Computed values

Formula; Space group; System; Theory; Remark; Result; expt.
beta-Ga₂O₃(1 0 0) surface; -; 11.9 Å thin film; DFT (PBEsol); -; ionization energy 7.07 eV; -
Cd₄Hg₄Te₃SSe₄; R3m; -; PBE+D3; doubtful: it includes the strain energy of another functional's geometry; excess enthalpy over a mechanical mixture of R3m CdHgSSe and R3m CdHgTeSe 5.899 meV/atom; -
δ′-Ti₂N(1 1 0) surface; -; 4.4 Å thin film; DFT (PBEsol); -; "average nearest-neighbor distance 1.953 Å; film thickness measured between the outermost atomic centers 2.827 Å; shortest nearest-neighbor distance 1.916 Å"; -
ZrTiSi₂; P2₁/m; -; DFT (LDA); without LO-TO splitting; highest optical phonon frequency at Γ 428 1/cm; -
Ti2PbBiO6; R3; -; DFT (PBE); -; calculated band gap 0.00 eV; -
Ag₂As₂S₃Se₃; Cm; -; DFT (PBE); -; volume per atom 26.4 Å3/atom; -
NaTl-type LiAl(1 1 0) surface; -; 6.7 Å thin film; DFT (PBE); -; vacuum work function 4.05 eV; -
α-W(1 1 1) surface; -; 4.6 Å thin film; DFT (PBE); -; calculated band gap 0.00 eV; bulk W (Im-3m): band gap = 0 eV (a metal, no gap)